Calculated properties

According to PW91, rock-salt SnSe(001) (8.9 Å thick) has a calculated energy band gap of 0.23 eV. When bulk SnSe (orthorhombic GeS type, Pnma) is measured, the band gap is 0.9 eV.